Computed values

Crystal, Symmetry, Functional, Remark, Average volume per atom [Å³/atom], observed
In4Sb3P, P-43m, PET-OMAD-S (machine-learned potential), -, 32.1, -
cubic SnTiSr2O6, Fm-3m, PET-MAD-S 1.6 (machine-learned potential), -, 12.7, -
cubic CoNaK2F6, F-43m, SevenNet-0 (machine-learned potential), -, 16.5, -
Heusler TiFe2Sn, Fm-3m, SevenNet-0 (machine-learned potential), -, 13.8, volume = 13.96 Å³/atom (diffraction)
tetragonal LiFeAs (lithium iron arsenide), P4/nmm, DFT (PBE), -, 14.6, "volume = 14.94 Å³/atom (100 K, diffraction)"
orthorhombic Sn2HfSiO8, Pmmm, DFT (PBEsol), -, 11.3, -
4H-zinc sulfide, -, MACE-MPA-0 (machine-learned potential), -, 20.2, "volume = 19.81 Å³/atom (4-layer polytype, diffraction)"
orthorhombic InBAl2Sb3P, Amm2, SevenNet-0 (machine-learned potential), -, 25.5, -
tetragonal TiZrHf2O8, I-4, DFT-LDA, -, 10.5, -
trigonal Al6As5P, P31m, PET-MAD-S 1.6 (machine-learned potential), -, 22.5, -
trigonal ordered In0.5Al0.5N, P3m1, DFT (PBE), -, 13.3, -
CdZnGe2O6, R3, DFT (PBEsol), -, 10.7, -
monoclinic Ag2As2S3Te3, Cm, DFT (PBE), -, 27.3, -
monoclinic MoTaV2C4, C2/m, DFT (PBEsol), -, 9.7, -
Ru, Fm-3m, EAM (force field), -, 14.3, Ru (P63/mmc): volume = 13.57 Å³/atom (diffraction)
trigonal Zn2PCl, P3m1, r2SCAN+D4+SOC, -, 22.1, -
cubic SeS3, Im-3m, DFT (PBEsol), -, 17.8, -
SnSiO4, P21/c, MACE-MPA-0 (machine-learned potential), -, 10.1, -
cubic InScRbCsF6, F-43m, DFT (PBE), -, 20.7, -
orthorhombic MoCr2B12, Immm, DFT (PBEsol), -, 7.7, -
orthorhombic Al4NiIr2Ru, Pmmm, DFT (PBEsol), -, 12.9, -
orthorhombic TiWO4, Pmn21, MACE-MPA-0 (machine-learned potential), doubtful: it relaxed to a cell whose proportions differ from the given one's by over 8%, 11.6, -
NbMoS4, Cm, PBE+D3(BJ), -, 17.6, -
orthorhombic Ni2FeMn, Pmmm, DFT (PBE), -, 11.8, -
orthorhombic CuMg2, Fddd, PET-MAD-S 1.6 (machine-learned potential), -, 17.7, volume = 18.22 Å³/atom (diffraction)
cubic palladium diselenide, -, DFT (PBE), -, 20.5, PdSe2 (Pbca): volume = 21.20 Å³/atom (diffraction)
tetragonal Sn2Co4VTi, P4/mmm, MACE-MPA-0 (machine-learned potential), -, 13.7, -
monoclinic V2CrTiO8, C2/m, DFT (PBE), -, 12.1, -
tetragonal TiZrSr2O6, I4/m, SevenNet-0 (machine-learned potential), -, 13.3, -
Li4MgBi3, I4/mmm, r2SCAN meta-GGA, -, 22.9, -
rhombohedral MgZrO3 (magnesium zirconate), R3c, DFT (PBE), -, 11.8, -
orthorhombic W2ZrHf2N5, Imm2, PET-OMat-S (machine-learned potential), -, 11.2, -